Calculated properties

crystal, symmetry, system, method, theoretical bandgap energy [eV], observed
ZrVSn, "P4/nmm, tetragonal", -, r²SCAN, 0.00, -
LaCo5Al2, "I4/mmm, tetragonal", -, HSE06, 0.00, -
La6Zn4AlGa, "I4/mmm, tetragonal", -, OFR2, 0.00, -
Ga2AlP2Bi, I-4m2, on the lattice of Ga2AlP2Sb, evGW0@r2SCAN, 0.84, -
AgO2F6, P-1, at 1 GPa, r2SCAN+rVV10, 0.99, -
ordered Zr0.5Ti0.5As, "P63mc, hexagonal", -, WC, 0.00, -
ordered Mg0.75Cd0.25S, "P-43m, cubic", -0.75% uniaxial strain along [001], HSEsol, 3.71, -
RbH2SI, "Pmma, orthorhombic", -, HSE06, 4.81, -
ordered Sr0.5Ca0.5Br, "R-3m, rhombohedral", +3% uniaxial strain along [1-100], HSE06, 0.00, -
gamma-InSe, -, at 4.5 GPa, GW (G0W0 from PBEsol), 1.21, "InSe (R3m) at ambient pressure: band gap = 1.26 eV (300 K, Photoluminescence)"
Rh2ZnSi, "P4/mmm, tetragonal", -, AM05, 0.00, -
In5AlP6, P3m1, -, r2SCAN+rVV10, 1.39, -
SnSi6C, Pm, -2.25% biaxial strain in the (100) plane, r2SCAN+rVV10, 0.00, -
Cu2MgGeSe4, "I-4, tetragonal", -, r²SCAN, 0.52, -
Al4Te3SeAt4, "P1, triclinic", -, HSE06+D3, 2.04, -
scheelite-type CaWO4, -, -, DD-r2SCANH, 7.03, -
TiPd2, "Immm, orthorhombic", -, PBEsol, 0.00, -
LiNi2Au9, "P-3m1, trigonal", -, PBEsol, 0.00, -
Ta2NbAu6, R-3m, -, LAK, 0.00, -
Al2NP, Pmc21, -2% biaxial strain in the (010) plane, ωB97X, 6.16, -
rock-salt InAs, Fm-3m, -1% biaxial strain in the (001) plane, r2SCAN+SOC, 0.00, unstrained InAs (F-43m): band gap = 0.35 eV (bulk)
Si6Sn2CGe3, "Fmm2, orthorhombic", -, HSE06, 0.38, -
FrCsAgInCl6, "F-43m, cubic", -, HISS, 3.10, -
Ca8AgAu3, "P422, tetragonal", -, HSE06, 0.00, -
wurtzite ZnSe, "P63mc, hexagonal", -, LDA, 1.09, "band gap = 2.83 eV (wurtzite, 300 K)"
CsCuClBr, Cmcm, -, DD-RSH-CAM, 5.46, -
Ba3FeBi2O9, "P-3m1, trigonal", +6.75% shear strain between [11-20] and [1-100], MGGAC, 0.00, -
InAl2Te3, C2/m, -, HSE06+D3(BJ), 1.58, -
Ga3AlN2P2, P3m1, +1.5% uniaxial strain along [11-20], MS-PBEl, 0.00, -
Mn2Ge, "P63/mmc, hexagonal", +4.5% shear strain between [0001] and [11-20], HSE06, 0.00, -
HfZrZnIn, "I4/mmm, tetragonal", -, OFR2, 0.00, -
SnGe5Si2, I-4, -, r2SCAN+SOC, 0.36, -